Task: estimate the r²SCAN+rVV10 result for Li4ZnP2 [I212121].
Answer: bulk modulus K 52 GPa

Q: What does r²SCAN-L give for Cu4Si5S8 [I-4m2]?
A: The mean σ_iso(²⁹Si) is 312 ppm and the range of ²⁹Si NMR shieldings across sites is 140 ppm.

Q: What does r2SCAN meta-GGA give for Ni3Be5 [Im-3m]?
A: The E_form is -0.3 eV atom⁻¹.

Task: estimate the r²SCAN+DMFT at 600 K with a fixed double counting result for Fe3Ag3Zn2 [P4/mmm] (double counting: fixed, bands: r2scan, kelvin: 600).
Answer: relative change in resistivity for a tenfold reduction in the assumed scattering rate 25 %, DMFT power factor in the paramagnetic state at 600 K 0.0 μW/(cm K²) and DMFT electronic thermal conductivity κe at 600 K 17.3 W/(m K)

Task: estimate the r2SCAN meta-GGA result for MnCd2In4Pb2 [C2/m].
Answer: maximum atomic magnetic moment μ_max 4.21 μ_B, net magnetization 0.00 T, magnitude of the spin polarisation P at the Fermi energy 0.00 % and ferromagnetic stabilization energy relative to the lowest competing magnetic order -24 meV per magnetic atom

Task: estimate the r2SCAN meta-GGA result for Cu2Re3O9 [P6/mmm].
Answer: maximum atomic magnetic moment μ_max 0.52 μ_B, net magnetization 0.00 T, magnitude of the spin polarisation P at the Fermi energy 0.00 % and ferromagnetic stabilization energy relative to the lowest competing magnetic order -19 meV per magnetic atom

Task: estimate the r2SCAN meta-GGA result for ScAlTeO6 [P312] (temperature: 300).
Answer: κL along the highest-κ direction at room temperature (r2SCAN, BTE) 15.56 W/(m K), isotope-pure κph at room temperature, averaged over directions (BTE, r2SCAN) 14.55 W/(m K), proportion of heat-carrying phonon scattering due to four-phonon interactions in an r2SCAN BTE calculation at room temperature 2.1 %, Λ50 at room temperature (phonon BTE, r2SCAN) 51.1 nm, lattice thermal conductivity κa at room temperature from r2SCAN BTE calculations 15.56 W/(m K) and κph(300 K) parallel to b from the Peierls–Boltzmann equation at the r²SCAN level 15.56 W/(m K)

Q: What does r²SCAN+rVV10, at 300 K with vibrations give for NiS2 [P-3m1]?
A: The r2SCAN volume at room temperature including vibrational effects is 15.77 Å3/atom.
In experiments on NiS2 (Pa-3), the volume is 15.24 Å³/atom (135 K, diffraction).

Task: estimate the DFT (PBEsol) result for the (110) surface of Ta3Ge [P42/n].
Answer: surface energy 2.2 J m-2

Q: What does Boltzmann equation in PET-MAD, on a structure that the potential relaxed and DFT didn't give for Al6WO12 [R-3] (temperature: 300)?
A: The proportion of lattice thermal conductivity due to interband phonon tunnelling at room temperature (Boltzmann transport, machine-learned interatomic potential) is 5.11 %, the 4ph share of the total scattering rate of heat-carrying phonons at room temperature (phonon BTE with an ML potential) is 2.6 %, the MFP below which phonons contribute 50% of κ_lat at room temperature (ML potential, BTE) is 35.7 nm, the κph(300 K) along a from Boltzmann transport with a machine-learned force field is 13.40 W/(m K), the lattice thermal conductivity κb at room temperature from BTE calculations with an ML potential is 13.40 W/(m K) and the κL,c(300 K) from MLIP + phonon BTE is 12.94 W/(m K).

Task: estimate the r2SCAN meta-GGA result for KCo2Te2 [Cmmm].
Answer: magnetization M 0.0 μB/atom

Q: What does r²SCAN+rVV10 give for rock-salt lutetium monotelluride [Fm-3m]?
A: The V/N is 27 Å3/atom.
Measurements on it find a volume of 26.48 Å³/atom (diffraction).

Task: estimate the HSE06 hybrid DFT result for yttrium oxysulphide (Y2O2S) [Immm].
Answer: lattice contribution to the a-axis thermal conductivity at room temperature (HSE06 + BTE) 12.51 W/(m K), bb component of the lattice thermal conductivity tensor at room temperature (BTE with HSE06 force constants) 14.43 W/(m K), BTE-predicted c-direction phonon thermal conductivity κph at room temperature in HSE06 5.88 W/(m K), phonon MFP at 50% of cumulative κL at room temperature from the HSE06 Boltzmann transport equation 24.9 nm, isotopically pure mean κL at room temperature (HSE06, BTE) 10.97 W/(m K) and four-phonon scattering rate normalized to the total rate for heat-carrying phonons at room temperature (BTE at the HSE06 level) 19.1 %

Task: estimate the strained cells' stresses (r²SCAN+rVV10) result for OsW2Te4 [P1].
Answer: longitudinal modulus CL as entered in AMSET 88 GPa

Q: What does r2SCAN meta-GGA give for the (13-1) surface of Ba4Sr3LaPt2 [C2]?
A: The surface energy is 0.5 J m-2.

Q: What does r2SCAN meta-GGA give for HfSnO4 [Pc]?
A: The modulus of elasticity in shear is 83 GPa and the E is 216 GPa.

Q: What does r2SCAN meta-GGA give for a (101) slab of Na5(CN2)2(N3) [I4/mmm] (remark: may be polar)?
A: The surface energy is 0.7 J m-2.

Task: estimate the r2SCAN meta-GGA result for Cu3MgS8 [R-3].
Answer: E_form -0.4 eV atom⁻¹

Task: estimate the r2SCAN meta-GGA result for ScZr2B4C [P63/mmc].
Answer: modulus of elasticity in shear 204 GPa and E 465 GPa

Q: What does r2SCAN meta-GGA give for CaCu2O2 [I41/amd]?
A: The magnetization M is 0.0 μB/atom.

Task: estimate the r2SCAN meta-GGA result for Co3NiSi4 [R3].
Answer: logarithmic average phonon frequency ω_log 28.7 meV and electron–phonon coupling constant times mean square phonon energy in r2SCAN 291 meV²

Q: What does DFT (PBEsol) give for La6CuCd2 [P-62m]?
A: The ρ is 7.11 g cm⁻³, the energy relative to the most stable decomposition products is 10 meV atom⁻¹ and the N(EF) is 1.05 per eV per atom.

Q: What does r²SCANh give for LiCr(TeO3)2 [P3]?
A: The calculated lowest direct bandgap is 4.06 eV, the calculated band gap with SOC is 3.90 eV, the ρ is 4.99 g cm⁻³ and the energy relative to the most stable decomposition products is 20 meV atom⁻¹.

Q: What does r2SCAN meta-GGA give for Th2C3 [I-43d]?
A: The V/N is 16 Å3/atom.

Q: What does HSE06+D3 give for Mo2CCl2 [P-3m1]?
A: The magnetization M is 0.0 μB/atom.

Task: estimate the HSE06 hybrid DFT result for RbKSi6As6 [Cm].
Answer: calculated lowest direct bandgap 1.63 eV

Task: estimate the DFT (PBEsol) result for ScTiRu2 [Fm-3m].
Answer: modulus of elasticity in shear 85 GPa and E 224 GPa

Q: What does r²SCAN+rVV10 give for the (001) surface of TlAg4In3S8 [P-4m2]?
A: The surface energy is 0.4 J m-2.

Task: estimate the r2SCAN meta-GGA result for TmAgSe2 [P-3m1].
Answer: V/N 23 Å3/atom

Q: What does linear response in r²SCAN give for LaNiGa2 [C2/m]?
A: The r2SCAN electron-phonon coupling strength is 0.85.

Q: What does r2SCAN meta-GGA give for Mg2InSbN4 [I-42m]?
A: The V/N is 14 Å3/atom.

Task: estimate the HSEsol result for Ba5Hf4S13 [I4/mmm] (remark: without LO-TO splitting).
Answer: top zone-centre optical mode 429 cm-1